DFT results

[r²SCAN] Nb5Si3 in Fmmm, As substituting for Si (9-fold site), 1 in 12: ΔE_sub = 0.53 eV
[r²SCAN] tetragonal ordered Sr4As0.5P2.5 in I-4, no. 82, H_i^{0}, 28-atom simulation cell, with respect to the elemental phases: E_form = -0.67 eV
[HSE06+D3(BJ)] trigonal TiPt3Te8 in P-3m1, no. 164, Rh_Pt (site 1 of 2), 1 of 12 replaced: ΔE_sub = -0.68 eV
[r²SCAN] Ti2GaC MAX phase, (11-20) slab, d_slab = 6.1 Å: density of electronic states g(E) within roughly 0.2 eV on either side of the Fermi level = 0.685 states/eV per atom
[PBEsol] tetragonal Ag5Cu3 in I4mm, no. 107, (100) slab, d_slab = 9.9 Å: density of electronic states g(E) within roughly 0.2 eV on either side of the Fermi level = 0.282 states/eV per atom
[SOGGA] tetragonal La4Fe3CoSn4N4 in I-42m, no. 121 (remark: doubtful: it includes the strain energy of another functional's geometry): formation energy from the elements = -0.60 eV per atom
[HSE06] ordered LaP0.8As0.2, (001)-oriented slab, approximately 11 Å thick, {110} in cubic notation: work function = 3.31 eV
[LDA] trigonal CaZnIn in P31m, no. 157, V_Zn^{0}, 27-atom simulation cell, with respect to the elemental phases (remark: doubtful: it includes the strain energy of another functional's geometry): E_form = 1.12 eV
[EAM (force field)] orthorhombic FeCoPt in Imm2, no. 44: lowest optical phonon frequency at Γ (imaginary shown as negative) = 107.9 1/cm
[r²SCAN-L] trigonal TaSi4C5 in P3m1, no. 156, Ga_Ta, 1 of 4 replaced (remark: doubtful: it includes the strain energy of another functional's geometry): ΔE_sub = -0.30 eV
[r²SCAN+D3(BJ)-ATM] Sc2CuSi3 in Fmmm: density of electronic states g(E) within roughly 0.4 eV on either side of the Fermi level = 0.325 states/eV per atom
[r²SCAN] rhombohedral Ni3Cu3S8 in R-3m, no. 166, Au_Cu (6-fold site), 1 of 6 replaced: ΔE_sub = 0.82 eV
[r²SCAN+D4+SOC] cubic ordered LuSe0.25S0.75 in Pm-3m, no. 221: computed VBM–CBM gap = 0.00 eV
[LDA] monoclinic HfTiSnS6 in Cm, no. 8, nanosheet, 1L: valence band maximum below the vacuum level = 6.60 eV
[mBEEF] tetragonal Ta8W in I4/mmm, no. 139: computed VBM–CBM gap = 0.00 eV
[r²SCAN+SOC] cubic TiNbWAl in F-43m, no. 216, (110) slab, d_slab = 11.2 Å: density of electronic states g(E) within roughly 0.2 eV on either side of the Fermi level = 0.610 states/eV per atom
[optPBE-vdW] BaFe2H6, (10-11) film, about 9 Å thick (on the ordered crystal's own axes): magnetic moment per atom = 0.53 μB per atom
[rMS-RPBEl] orthorhombic Rh3In in Pmmn, no. 59, (100) slab, d_slab = 4.5 Å: computed VBM–CBM gap = 0.00 eV
[HSE06] rhombohedral Zn3CdSTe3 in R3m, no. 160: formation energy from the elements = -0.63 eV per atom
[r²SCAN] tetragonal Zr8Si in I4/mmm, no. 139: volume per atom = 21.7 A^3/atom
[r²SCAN] rhombohedral Pb7Se6Te in R-3m, no. 166: unit-cell parameter a = 4.405 angstrom, unit-cell parameter c = 75.50 angstrom
[HSE06] monoclinic Sc2MnFeCGe2 in Cm, no. 8, (010) slab, d_slab = 7.3 Å: density of electronic states g(E) within roughly 0.2 eV on either side of the Fermi level = 0.302 states/eV per atom, spin polarization near E_F = 31.24 %, largest atomic spin magnetic moment = 3.004 μB
[r²SCAN] trigonal InAlPSb in P3m1, no. 156: unit-cell parameter a = 4.263 angstrom, unit-cell parameter c = 6.990 angstrom
[SOGGA] tetragonal La2YNi in P4mm, no. 99, (110) slab, d_slab = 4.9 Å (remark: doubtful: it includes the strain energy of another functional's geometry): E_surf = 0.84 J m-2
[PET-OMat-S+D3(BJ) (machine-learned potential)] monoclinic BaHBr2 in P2/m, no. 10, Sr_Ba (10-fold site), 1 of 8 replaced: ΔE_sub = 0.34 eV
[r²SCAN+D3(BJ)] orthorhombic Pd5CuGa6 in Cmmm, no. 65: formation energy from the elements = -0.49 eV per atom
[HSE06] HfMn5O6 in P-6 (remark: not the ground state): computed VBM–CBM gap = 0.00 eV
[r²SCAN] tetragonal La5CoSn in P4/mmm, no. 123, Au_Co, 1 of 4 replaced: ΔE_sub = -1.68 eV
[HISS] Ti2IrAl3 in P63/mmc, Ru substituting for Ir, 1 in 6: density of electronic states g(E) within roughly 0.4 eV on either side of the Fermi level = 0.351 states/eV per atom, spin polarization near E_F = 20.16 %, total spin moment per cell = 14.53 μB, largest atomic spin magnetic moment = 1.144 μB
[HSE06] scheelite-type ScVO4 in I41/a, Pb substituting for V, 25% Pb: computed largest gap near E_F = 2.959 eV, computed ε(lowest unoccupied) − ε(highest occupied) = 0.037 eV, total spin moment per cell = 1 μB, largest atomic spin magnetic moment = 0.258 μB; vs experiment: undoped ScVO4 (I41/amd): optical gap 3.49 eV (77 K, lowest band of the luminescence excitation spectrum)
[r²SCAN] orthorhombic MgPdAu6 in Fmmm, no. 69, (110) slab, d_slab = 9.3 Å: average nearest-neighbour interatomic distance = 2.832 angstrom, geometric slab thickness excluding atomic radii = 7.132 angstrom, shortest interatomic distance d_min = 2.769 angstrom
[PBEsol+DMFT] tetragonal FePd4 in I4/m, no. 87: largest screened d-shell local moment in the paramagnetic phase = 3.016 μB, largest unscreened (instantaneous) d-shell local moment = 3.119 μB